Simulation summary

According to DFT-PBEsol, Al5AsSb4 [#160] (-0.8% biaxial strain in the (0001) plane) has a min. optical phonon freq. at Γ (imag. as negative) of 36.91 1/cm, a directionally averaged lattice thermal conductivity κL at room temperature of 25.04 W/m-K, an in-plane (⊥ c) lattice thermal conductivity at room temperature of 26.64 W/m-K and a Tr(κL)/3 at room temperature with zero isotopic mass variance of 25.42 W/m-K.
At the DFT-r2SCAN level, LuTi2AlGa3 [#42] shows a density of 6.962 g/cc, an average nearest-neighbor distance ⟨dNN⟩ of 2.677 angstrom, a lattice constant a of 5.417 angstrom, a b lattice parameter of 9.480 angstrom, a c of 9.417 angstrom and a mean separation ⟨d⟩ between gallium and its 9 closest neighbors of 2.774 angstrom.
According to r²SCAN+D3(BJ)-ATM, spinel CuGa2O4 [Fd-3m] (remark: doubtful: the cell's symmetry or starting geometry may have kept it from a lower structure) has an average volume per atom of 10 Å3/atom.
According to HISS, CSiGe2 [#25] has an electronic density of states near the Fermi level (within about 0.2 eV) of 0.179 states/eV per atom and a ⟨vF⟩ of 11.11 10⁵ m/s.
At the DFT-r2SCAN level, Ba2ZnSeO6 [#225] shows an average volume per atom of 13 Å3/atom.
At the HSEsol level, Sc2ZnAl [#123] (+1% biaxial strain in the (110) plane) shows an average volume per atom of 19 Å3/atom.
At the DFT-PBEsol level, NiSi2 [#225] (+6.75% shear strain between [110] and [001]) shows a min. optical phonon freq. at Γ (imag. as negative) of 281.0 1/cm.
According to DFT-PBEsol, cubic CaSiO3 perovskite has a min. optical phonon freq. at Γ (imag. as negative) of 216.7 1/cm, an ε∞ (isotropic average) of 3.844, a long-wavelength refractive index n∞ averaged over polarisation directions of 1.961 and an optical anisotropy Δn (ne − no) of 0.000. In experiments on CaSiO3 (pseudowollastonite (α)), the refractive index is 1.615 (at 589 nm). In experiments on CaSiO3 (wollastonite, P-1), the size of the birefringence is 0.014 (single crystal, at 589 nm).
According to DFT-r2SCAN, In3GaP3Sb [#160] (on the lattice of In3GaAs3Sb) (remark: without LO-TO splitting) has a highest Γ-point phonon frequency of 320 1/cm.
According to DFT-PBEsol, BaSr2Hf3O9 [#123] has a bulk modulus B0 of 170 GPa.
According to DFT-HSE06, Ga3AlN2P2 [#35] has a bulk modulus B0 of 126 GPa.
At the DFT-r2SCAN level, KAsF4 [#5] shows an εs of 6.
According to rSCAN, BiSbOS2 [#129] (remark: doubtful: it includes the strain energy of another functional's geometry) has an enthalpy of formation of -0.7 eV/atom.
According to GW (G0W0 from r²SCAN), alpha-SnSe (+1.6% uniaxial strain along [100], other dimensions held) has a calculated minimum direct energy gap of 1.452 eV. Experiment gives unstrained SnSe (orthorhombic layered, Pnma) a smallest direct gap of 1.06 eV (single crystal, 300 K, spectroscopic ellipsometry).
At the rev-vdW-DF2 level, CsBa2F5 [#139] shows an effective mass of electrons of 0.49 m_0.
According to DFT (LDA), BaLa [#164] (on the lattice of BaSr) (remark: doubtful) has a ⟨vF⟩ of 1.892 10⁵ m/s.
At the MACE-MPA-0+D3(BJ) (machine-learned potential) level, AlRhF6 [#148] (-1.5% uniaxial strain along [1-100]) shows an average volume per atom of 11 Å3/atom.
According to DFT (LDA), LaPdCu2 [#160] has an electronic density of states near the Fermi level (within about 0.2 eV) of 0.515 states/eV per atom and a ⟨vF⟩ of 4.145 10⁵ m/s.
According to PET-OMat-S (machine-learned potential), Li2SrSe2 [P-3m1] has a G_Hill of 25.93 GPa, a VRH Young's modulus of 62.98 GPa, a stiffness matrix element C11 of 69.18 GPa, a stiffness matrix element C12 of 20.13 GPa, a stiffness matrix element C13 of 19.09 GPa and a stiffness matrix element C33 of 75.93 GPa.
At the PET-MAD-S 1.6 (machine-learned potential) level, CdSe [R3m] (-3% uniaxial strain along [1-100]) shows a min. optical phonon freq. at Γ (imag. as negative) of 22.33 1/cm.
At the DFT-HSE06 level, CaMnS2O8 [#12] (remark: doubtful: two programs disagree under PBEsol) shows a min. optical phonon freq. at Γ (imag. as negative) of 41.55 1/cm.
At the MACE-MPA-0 (machine-learned potential) level, Rb3KNa4S4 [I4mm] shows a bulk modulus B0 of 24 GPa.
At the DFT-PBEsol level, Cd2SSe [#122] shows an average volume per atom of 26 Å3/atom.
At the r²SCAN+rVV10 level, LiFePb2O6 [R3] shows an electronic density of states near the Fermi level (within about 0.2 eV) of 0.267 states/eV per atom, a spin polarization P close to the Fermi level of -73.08 % and a largest single-site spin moment (m_max) of 1.386 μB.